Calculated properties

tetragonal Ga2AlP2As [#119] | DD-RSH-CAM | calculated smallest direct gap: 2.285 eV
GaS [R-3m], -3% uniaxial strain along [11-20], other dimensions held | r²SCAN+D3(BJ) | calculated smallest direct gap: 2.434 eV [measured: GaS (3-layer polytype, R-3m): band gap 2.55 eV (film, room-temperature photoluminescence)]
tetragonal PtZnGe4N4 [#132] | HISS | calculated smallest direct gap: 3.072 eV | reciprocal of the direction-averaged inverse hole effective mass: 1.630 m₀
TeO3 [R-3c], +1.6% uniaxial strain along [0001], other dimensions held | r²SCAN+D3(BJ) | calculated smallest direct gap: 1.848 eV
Li3SbS4 [P-43m], +1% biaxial strain in the (001) plane | PBEsol+D3(BJ) | calculated smallest direct gap: 1.250 eV
Cd4SnSe3Te2 [R3m], on the lattice of Pb4SnSe3Te2 | HSE06 (remark: doubtful: a control may not isolate what it is meant to, or may not be quite as described) | calculated smallest direct gap: 0.801 eV
InGaS2 [R3m], -1% biaxial strain in the (0001) plane | PBE0 | calculated smallest direct gap: 2.854 eV
rhombohedral ordered Ga0.5Al0.5BN2 [#160], biaxial ε_∥ = -0.5%, (0001) plane | HSE06 | calculated smallest direct gap: 5.019 eV